At the HSE06 level, Ti₂Zn (P6̄2m) (fixed Ti₂Al cell) shows a calculated bandgap of 0.00 eV.
At the r²SCAN level, ScGaAl₂N₄ (P3m1) (under uniaxial strain of +0.5% in the [0001] direction) shows a calculated bandgap of 3.27 eV.
According to HSE06, Sr₃Al₂As₄ (C2/c) (under 1 GPa pressure) has a calculated bandgap of 1.76 eV.
According to PBE0, SrCaO4 (C2) (-1.5% biaxial strain in the (001) plane) has a calculated bandgap of 5.77 eV.
At the PBEsol level, Ba₃SSe₂ (C2/c) (fixed Pb₃SSe₂ cell) (remark: doubtful) shows a calculated bandgap of 1.34 eV.
At the LDA level, Mg₄SiGeO₈ (F4̄3m) shows a calculated bandgap of 3.95 eV.
According to LDA, IrNiSn₄ (P4/mmm) (fixed CoNiSn₄ cell) has a calculated bandgap of 0.00 eV.
At the HSE06 level, ZrTiGe2Te2 (P4mm) shows a calculated bandgap of 0.00 eV.
According to EV93, Cu2ZnSnS4 (I-42m) (+1.5% uniaxial strain along [100]) has a calculated bandgap of 0.37 eV.
At the PBEsol level, CuAu-ordered InGaSb2 (P-4m2) (1 + 1 superlattice) shows a calculated bandgap of 0.00 eV. In the lab, Ga0.5In0.5Sb (alloy, F-43m) shows a band gap of 0.43 eV.
According to SCAN+rVV10, La2AsTe (R3m) has a calculated bandgap of 0.00 eV.
At the HSE06 level, BeSeO₄ (I4̄) shows a calculated bandgap of 6.64 eV.
According to TM, Cu₂ZnSiSe₄ (Pmn2₁) has a calculated bandgap of 0.70 eV. When it is measured, the band gap is 2.2 eV (orthorhombic, wurtzite-derived).
At the sX-LDA level, Ti₄PtS₅Se₅ (P3m1) shows a calculated bandgap of 0.00 eV.
At the r²SCAN+D3(BJ) level, GaAl₃AsSb₃ (Amm2) (under 2 GPa pressure) shows a calculated bandgap of 0.27 eV.
At the HSE06 level, CaCo2Si2 (I4/mmm) (+3% uniaxial strain along [110], other dimensions held) shows a calculated bandgap of 0.00 eV.
At the LDA level, Sc₂Ni₂Ge (Immm) shows a calculated bandgap of 0.00 eV.
According to HSE06+D3, InGaS₃ (Cmc2₁) (biaxially strained by +0.75% in the (010) plane) has a calculated bandgap of 2.76 eV. Experimentally, unstrained InGaS3 (P61) has a band gap of 2.73 eV (imaging spectroscopic ellipsometry).
According to DD-r²SCANH, spinel Mg₂GeO₄ has a calculated bandgap of 7.07 eV. Experiment gives Mg2GeO4 (spinel, Fd-3m) an optical gap of 5.1 eV (film, spectroscopic ellipsometry).
According to HSE12+SOC, Hg₂Zn₃S₂Te₃ (Imm2) (ε = +2% along [100], all other strain components zero) has a calculated bandgap of 0.82 eV.
At the HISS+SOC level, Y₂Fe₄Si₃Ge (Amm2) (biaxially strained by +1.2% in the (001) plane) shows a calculated bandgap of 0.00 eV.
According to LDA, Na₂RuI₆ (R3̄) has a calculated bandgap of 0.00 eV.
At the DD-RSH-CAM level, Sc₂AsPO₆ (R3m) shows a calculated bandgap of 6.52 eV.
According to LDA, Ni₈Al₃C (P422) has a calculated bandgap of 0.00 eV.